First-principles data

Task: estimate the r²SCAN result for AlPt2Rh (P4/mmm).
Answer: E_form -0.66 eV/atom

Q: What does r²SCAN give for Ba3MgO (Pm-3m) (under biaxial strain of +1% in the (001) plane)?
A: The frequency of the lowest Γ-point optical mode (negative values denote imaginary frequencies) is 28.83 cm⁻¹.

Q: What does HSE06 give for Ag3Au (P-6m2)?
A: The electronic DOS in a window of about ±0.2 eV centered on the Fermi energy is 0.237 states/eV per atom and the mean Fermi velocity ⟨vF⟩ is 14.55 10⁵ m/s.

Task: estimate the HSE06 result for In3Ga2P4Sb (Cm).
Answer: E_form -0.34 eV/atom

Task: estimate the PET-OMat-S (machine-learned potential) result for NbNi5 (F-43m).
Answer: frequency of the lowest Γ-point optical mode (negative values denote imaginary frequencies) 73.47 cm⁻¹

Q: What does PET-OMat-S (machine-learned potential) give for B3N2P (I-4m2) (remark: without LO-TO splitting)?
A: The highest phonon wavenumber at q = 0 (without LO–TO splitting) is 969 cm⁻¹.

Q: What does r²SCAN give for CoFe4Sn (P4/mmm)?
A: The net magnetic moment μ is 2.10 μB/atom.

Task: estimate the r²SCAN result for Rh3Y2Zn (R-3m).
Answer: (ρλ)_c 11.37 10⁻¹⁶ Ω m²

Q: What does SCAN+rVV10 give for BaCaSe4Sr2 (Cmmm) (remark: doubtful)?
A: The average electron effective mass is 0.40 m_0.

Q: What does SevenNet-l3i5 (machine-learned potential) give for In5N4P (R3m) (at a pressure of 5 GPa)?
A: The V/N is 17.0 Å^3/atom.

As measured, MoSe2 (monolayer, P63/mmc) has a highest zone-centre phonon of 355.1 cm⁻¹ (monolayer, 4 K, near-resonant Raman).
Task: estimate the r2SCAN+D3(BJ) result for 3R-MoSe2 (R3m) (+1.5% axial strain in the [1-100] direction) (remark: without LO-TO splitting).
Answer: highest phonon wavenumber at q = 0 (without LO–TO splitting) 352 cm⁻¹

Q: What does r²SCAN give for Ga2TaZr3 (Fmm2)?
A: The electron-phonon coupling parameter is 0.438 and the electron mean free path at room temperature is 4.005 nm.

Q: What does LDA give for Mg6ScY (P4/mmm)?
A: The E_form is -0.05 eV/atom.

Task: estimate the GGA-PBEsol result for Nb4Cr (R-3m) (remark: without LO-TO splitting).
Answer: highest phonon wavenumber at q = 0 (without LO–TO splitting) 231 cm⁻¹

Task: estimate the r²SCAN result for H6KRuY (F-43m).
Answer: V/N 10.7 Å^3/atom

Q: What does rev-vdW-DF2 give for AgPt3 (P4/mmm)?
A: The electronic DOS in a window of about ±0.2 eV centered on the Fermi energy is 1.463 states/eV per atom and the mean Fermi velocity ⟨vF⟩ is 2.963 10⁵ m/s.